Calculated properties

formula; space group; case; functional; remark; calculated energy band gap [eV]; experiment
Ba2 O5 Sc2; P4/mmm, #123; -; LC-ωPBE+SOC; -; 8.1; -
Al1 La1 S1 Se1; Pm, #6; under biaxial strain of +1.6% in the (001) plane; HISS; -; 1.0; -
Co3PtSi8; Pm-3m; -; PBEsol; -; 0.0; -
4H-SiC; -; pressurized to 10 GPa; PBEsol; -; 2.1; SiC (4H, P63mc) at ambient pressure: band gap = 3.2 eV (scanning tunnelling spectroscopy)
Ag1 As1 Ba2 O6; I4/m, #87; -; r2SCAN; -; 0.6; -
cubic antiperovskite Ca₃GeO; Pm3̄m, #221; -0.75% axial strain in the [001] direction; r2SCAN; -; 0.2; unstrained Ca3GeO (Imma): band gap = 0.8 eV (powder, diffuse reflectance)
Ir1 Ru2 Si3; P4/mmm, #123; -; MS2; -; 0.0; -
Cd4S3Se; Amm2; -; DD-RSH-CAM; -; 2.3; -
Al1 Se1 Ti1; P4/nmm, #129; -; HSE06; -; 0.0; -
Mg2 O3 Zn1; I4/mmm, #139; -0.8% axial strain in the [001] direction; r2SCAN; -; 3.2; -
Mg1 O4 Sn3; Amm2, #38; +4.5% shear deformation between [010] and [100]; HSE06; -; 1.5; -
H1 In1 S1; P6̄m2, #187; -; HISS; -; 0.0; -
ordered Cd₀.₅Zn₀.₅SiSb₁.₅P₀.₅; P1, #1; -; LDA; -; 0.6; -
As1 La1 Pd1; F4̄3m, #216; lattice fixed to that of LaPdSb; HSE06; -; 0.8; -
ordered Mg₀.₂Hg₀.₂Zn₀.₆S; R3m, #160; -; r2SCAN+D3(BJ)-ATM+SOC; -; 1.4; -
ordered Cs₀.₂₅Rb₀.₇₅HSe; P1, #1; -1% axial strain in the [100] direction; r2SCAN+D3(BJ)-ATM; -; 3.1; -
Te1 Zr1; Pnma, #62; lattice fixed to that of TiTe; HSE06; -; 0.0; -
BaLaTeS; C2/m; -; HSEsol; -; 0.0; -
Li2TlCl3; Immm; -; r2SCAN; -; 4.2; -
Cs6B2S5O; Pm; -; HSE06; -; 2.5; -
Al2 S2 Se1; I4₁md, #109; -; M05-2X; -; 6.3; -
Bi1 Br1 Ca1 S2; C2/m, #12; +3% biaxial strain in (010), no Poisson relaxation; r2SCAN; -; 2.3; -
Ba1 Bi1 Ca1 O6 Ta1; R3, #146; -; SOGGA11; -; 3.1; -
Cu2 Ge1 Hg1 S2 Te2; C2, #5; under biaxial strain of +2% in the (010) plane; MS2; doubtful: the gap is so narrow that the bands may be crossed or inverted; 0.0; -
AgCuHgSnTe4; I-4; at 8 GPa; WC; -; 0.0; -
cubic Cs₂NaFeCl₆; -; +1.5% shear deformation between [001] and [110]; HSE06; -; 3.1; unstrained Cs2NaFeCl6 (Fm-3m): band gap = 2.07 eV
Cs2 I4 Se1; I4/mmm, #139; -; HSE06; -; 2.6; -
Hg6 S5 Se1; Pmm2, #25; -; HSE06; -; 0.2; -
Co5 Mo1; Cmmm, #65; lattice fixed to that of MoPd₅; HSE06; doubtful: the cell isn't fully relaxed; 0.0; -
Hf1 O4 Sn1; Cmmm, #65; under biaxial strain of +1% in the (001) plane; r2SCAN; -; 3.0; -
Al1 B3 Sb4; Pm, #6; -; optB88-vdW; doubtful: the gap is so narrow that the bands may be crossed or inverted; 0.1; -
Al2 Br4 Hg1 Pb1; C2/m, #12; -; HSE06; -; 0.0; -